CdInAlO4 in R3m ((0001) plane strained biaxially by +1.5%) was studied in LAK (remark: doubtful), where its harmonic mean of the directional hole effective masses equals 3.970 m_e. Within DFT-LDA, Ti3W3Ir2 in Pmm2 ((001) plane strained biaxially by +2.4%) is found to have a calculated band gap of 0.00 eV. double perovskite Ba2CaOsO6 was studied in r2SCAN meta-GGA (remark: doubtful: it includes the strain energy of another functional's geometry), where its heat of formation equals -2.53 eV per atom. Measurements on AlAs (F-43m) find a band gap of 2.16 eV (298 K). WZ AlAs was studied in GW (G0W0 from PBEsol), where its calculated band gap equals 2.32 eV. Within DFT (PBEsol), LuLaRu6Si4 in P6/mmm (under an applied pressure of 1.5 GPa) is found to have a density of states N(E) averaged over approximately EF ± 0.4 eV of 0.801 states/eV per atom. GeSiN2O in P21 was studied in DFT-LDA, where its calculated minimum direct energy gap equals 3.940 eV. Within DFT (PBE), Ag6STeI2 in C2 is found to have a calculated band gap of 0.38 eV. SnNaTeSe in R3m (under an applied pressure of 8 GPa) was studied in MACE-MPA-0 (machine-learned potential), where its volume equals 24.2 Å^3/atom. ordered Mg0.4Zn0.6Se in R3m was studied in AM05, where its bulk modulus K equals 53 GPa. Within PET-OMat-S+D3(BJ) (machine-learned potential), InTaC2 in P63mc (remark: without LO-TO splitting) is found to have a maximum zone-center phonon frequency (no LO-TO splitting) of 831 1/cm. Within DFT-LDA, TiVO4 in P21/c ((001) biaxial strain, ε∥ = +1.5%, ε⊥ = 0) (remark: doubtful) is found to have a density of states N(E) averaged over approximately EF ± 0.4 eV of 0.462 states/eV per atom and a spin polarization P close to the Fermi level of 62.23 %. TiWO5 in Pm (under an applied pressure of 7.5 GPa) was studied in r2SCAN meta-GGA, where its unit-cell edge length a equals 6.079 angstrom, its lattice constant b equals 3.674 angstrom, its c lattice constant equals 7.175 angstrom, its crystal density equals 6.465 g cm⁻³, its mean nearest-neighbour distance equals 1.849 angstrom and its minimum distance from Ti to its nearest neighbors equals 1.842 angstrom. A 2D sheet of CdNi2Br6 (-1% in-plane uniaxial strain perpendicular to the shortest lattice vector) was studied in DFT (PBEsol), where its unit-cell edge length a equals 3.711 angstrom, its lattice constant b equals 19.32 angstrom, its mean nearest-neighbour distance equals 2.527 angstrom, its distance between the outermost atomic planes equals 3.083 angstrom, its minimum distance from Br to its nearest neighbors equals 2.477 angstrom and its first-shell Br bond distance (max.) equals 2.743 angstrom. Within RPBE, BaSrTi2O6 in P4/mmm (+1.2% axial strain in the [100] direction) (remark: doubtful) is found to have a harmonic mean of the directional hole effective masses of 1.230 m_e. BaCoWSnO6 in F-43m was studied in DFT (PBEsol), where its volume equals 12.6 Å^3/atom. In experiments on unstrained Se (P3221), the volume is 27.10 Å³/atom (diffraction). trigonal Se in P3221 (-2.25% uniaxial strain along [11-20]) was studied in PBEsol+D3(BJ) (remark: doubtful: it relaxed to a cell whose proportions differ from the given one's by over 8%), where its volume equals 22.0 Å^3/atom.